Simulation summary

With revPBE+D3(BJ), we obtain for tetragonal SiS₂ (-0.8% biaxial strain in the (001) plane) (remark: doubtful: it relaxed to a cell whose proportions differ from the given one's by over 8%) a theoretical bandgap energy of 2.6 eV. Calculations on ordered MoS₀.₂₅Se₁.₇₅ (Cm, No. 8) with PBE0@PBE yield a theoretical bandgap energy of 1.8 eV. Calculations on Ga2AlP2As (P3m1) with HSE06@PBE yield a theoretical bandgap energy of 1.9 eV. Calculations on ordered In₀.₂₅Ga₀.₆₂₅Al₀.₁₂₅P (P3m1, No. 156) (+3% uniaxial strain along [1-100]) with HSE06@PBE yield a theoretical bandgap energy of 1.2 eV. Calculations on rock-salt GaN with HSE06@PBE yield a theoretical bandgap energy of 1.4 eV. Measurements on GaN (2H, P63mc) find a band gap of 3.4 eV. With HSE06, we obtain for a sheet of WSSe (-0.75% biaxial strain in its plane) a theoretical bandgap energy of 2.3 eV. With PBE0@PBE, we obtain for K2Hg3Si2S8 (C2) (on the lattice of K2Hg3Ge2S8) a theoretical bandgap energy of 3.3 eV. With HSEsol, we obtain for Sr2ZrHfO6 (Amm2) a theoretical bandgap energy of 5.1 eV. Calculations on Al₉CuAgIr (P4mm, No. 99) (+2.25% biaxial strain in the (001) plane) with PBEsol yield a theoretical bandgap energy of 0.0 eV. Calculations on BaMnAu2 (P4/mmm) (+1% biaxial strain in the (110) plane) with PBE yield a theoretical bandgap energy of 0.0 eV. Calculations on CdSnO3 (Cm) with LDA yield a theoretical bandgap energy of 0.1 eV. When CdSnO3 (perovskite) is measured, the band gap is 3.0 eV. With r2SCAN, we obtain for Cd2SeTe (P-4m2) a theoretical bandgap energy of 1.0 eV. With HSE06@PBE, we obtain for S (P3221) a theoretical bandgap energy of 3.6 eV. In experiments on S (native sulfur, Fddd), the band gap is 2.6 eV (approximate). With HSE06, we obtain for Pb4S2SeTe (P3m1) a theoretical bandgap energy of 1.4 eV. With GW (G₀W₀@PBE), we obtain for tetragonal GeO₂ (-3.6% uniaxial strain along [001]) a theoretical bandgap energy of 4.2 eV. When unstrained GeO2 (rutile, P42/mnm) is measured, the band gap is 4.68 eV (10 K, optical absorption). With r2SCAN, we obtain for ordered K₀.₅Li₀.₅Ta₀.₅Nb₀.₅O₃ (C2, No. 5) a theoretical bandgap energy of 4.1 eV.